Calculated properties

crystal; space group; case; method; result; experiment
Cu8SiGe3S12; P1; -; r2SCAN meta-GGA; volume 19.0 Å³/atom; -
face-centered cubic Au; -; -; AM05; "reflectance at 589 nm 54.00 %; refractive index at 589 nm 1.343; extinction coefficient at 589 nm 2.487; refractive index at 193 nm 1.945; extinction coefficient at 193 nm 1.490"; refractive index = 0.179 (fcc, at 1000 nm)
PdPt2Co; P4/mmm; -; OFR2; net magnetic moment 0.73 μB/atom; -
GaSc2F9; P-3m1; -; PET-MAD-S 1.6+D3(BJ) (machine-learned potential); volume 15.3 Å³/atom; -
CdMg2CaSe4; Fmmm; -; r2SCAN meta-GGA; volume 22.8 Å³/atom; -
CsIO3; R3m; biaxially strained by -1.6% in the (0001) plane; mBJ; calculated smallest direct gap 3.799 eV; unstrained CsIO3 (R3m): band gap = 4.2 eV (powder)
Ni4ZrHf2As4; I-42m; fixed Hf2ZrNi4Sb4 cell; r2SCAN meta-GGA; hole mass (harmonic mean over directions) 0.380 m_e; -
W3TaC2N2; Cm; -; DFT (PBEsol); density of states within about 0.2 eV of the Fermi level 0.220 states/eV per atom; -
ReCaF6; R-3; -0.8% [0001] uniaxial strain; DFT-LDA; net magnetic moment 0.38 μB/atom; -
GeC; P-4m2; fixed SiC cell; r2SCAN meta-GGA; density of states within about 0.2 eV of the Fermi level 0.287 states/eV per atom; -
Ga2NiMg6; P-62m; -; DFT (PBEsol); "shear modulus (Hill average) 28.63 GPa; Young's modulus (Hill average) 72.64 GPa; elastic constant C11 102.0 GPa; elastic constant C12 35.91 GPa; elastic constant C13 35.81 GPa; elastic constant C33 63.63 GPa"; -
Ca2Sr2Sb2Se; I4/mmm; -; HSE06 hybrid DFT; "density 3.928 g/cm³; mean distance to the nearest neighbour 2.964 Å; lattice constant a 5.324 Å; lattice constant c 17.23 Å; mean distance from the Sr site to its first shell of neighbours 3.080 Å"; -